Simulation summary

[MACE-MPA-0 (machine-learned potential)] A15 V₃Sn (space group Pm3̄n, No. 223): V/N = 15.3 Å3/atom; vs experimental value: volume = 15.23 Å³/atom (diffraction)
[DFT (PBE)] rock-salt TiC (space group Fm3̄m, No. 225): V/N = 10.2 Å3/atom; vs experimental value: volume = 10.13 Å³/atom (diffraction)
[BLYP] Pt (space group Fm3̄m, No. 225): density of states within about 0.2 eV of the Fermi energy = 2.049 states/eV per atom, ⟨v_F⟩ = 3.762 10⁵ m/s, G_VRH = 31.75 GPa, E_Hill = 90.43 GPa, single-crystal elastic constant C11 = 236.4 GPa, single-crystal elastic constant C12 = 180.3 GPa; vs experimental value: shear modulus = 61 GPa (fcc), Young's modulus = 170 GPa (fcc, 293 K), C11 = 347 GPa (cubic, single crystal, 298 K), C12 = 250.7 GPa (cubic, single crystal)
[SCAN] cubic BAs (space group F-43m), +3% biaxial strain in the (001) plane, other dimensions held: hole effective mass (harmonic mean over directions) = 0.216 m_0, E_strained − E_unstrained = 25.09 meV per atom, mean in-plane stress (negative in compression) = 9.587 GPa
[DFT (PBEsol)] rock-salt TiN (space group Fm3̄m, No. 225), under uniaxial strain of +2% in the [111] direction, other dimensions fixed: basal-plane ρλ = 5.931 10⁻¹⁶ Ω m², ρλ figure of merit for c-axis transport = 6.301 10⁻¹⁶ Ω m², E_strained − E_unstrained = 5.920 meV per atom, uniaxial tensile stress (negative in compression) = 10.23 GPa
[PET-MAD-S 1.6 (machine-learned potential)] SiTaC2 (space group R-3m): formation enthalpy = 0.15 eV/atom
[revPBE] hexagonal TaB₂: basal-plane ρλ = 5.857 10⁻¹⁶ Ω m², ρλ figure of merit for c-axis transport = 5.582 10⁻¹⁶ Ω m²
[r2SCAN meta-GGA] hcp Cd (space group P6₃/mmc, No. 194), ε_[0001] = -0.8%, uniaxial: intrinsic resistivity at 300 K = 12.4 μΩ-cm; vs experimental value: unstrained Cd (P63/mmc): resistivity = 7.5 μΩ cm (291 K, approximate value)
[PBE+D3] zinc-blende ZnS (space group F-43m), +1.5% uniaxial strain along [111]: V/N = 20.0 Å3/atom; vs experimental value: unstrained ZnS (F-43m): volume = 20.51 Å³/atom (diffraction)
[PET-MAD-S 1.6 (machine-learned potential)] alpha-MoB₂ (space group P6/mmm, No. 191): lowest zone-center optical phonon frequency (negative if imaginary) = 312.8 cm^-1
[DFT (PBE)] perovskite KMgF₃: V/N = 13.3 Å3/atom; vs experimental value: volume = 12.70 Å³/atom (diffraction)
[r²SCAN+D3(BJ)] Ti2RuCu (space group P4mm): density of states within about 0.2 eV of the Fermi energy = 0.863 states/eV per atom, ⟨v_F⟩ = 2.869 10⁵ m/s
[SevenNet-0 (machine-learned potential)] ScAuGe (space group P6₃mc, No. 186): V/N = 19.1 Å3/atom; vs experimental value: volume = 18.34 Å³/atom (diffraction)
[SevenNet-0+D3(BJ) (machine-learned potential)] B1 MgO, (111) plane strained biaxially by -2.4%: V/N = 9.0 Å3/atom; vs experimental value: unstrained MgO (Fm-3m): volume = 9.35 Å³/atom (300 K, diffraction)
[r2SCAN meta-GGA] beta-MoB (space group Cmcm): intrinsic resistivity at 300 K = 12.8 μΩ-cm; vs experimental value: resistivity = 25 μΩ cm (β, 298 K)
[DFT (PBEsol)] antifluorite Mg₂Ge (space group Fm3̄m, No. 225): G_VRH = 42.77 GPa, E_Hill = 101.0 GPa, single-crystal elastic constant C11 = 111.8 GPa, single-crystal elastic constant C12 = 23.11 GPa, single-crystal elastic constant C44 = 41.77 GPa, polycrystalline Poisson's ratio ν (Hill average) = 0.180; vs experimental value: shear modulus = 46.8 GPa (Voigt average from measured stiffnesses), C11 = 117.9 GPa, C12 = 23 GPa (sound velocities), C44 = 46.5 GPa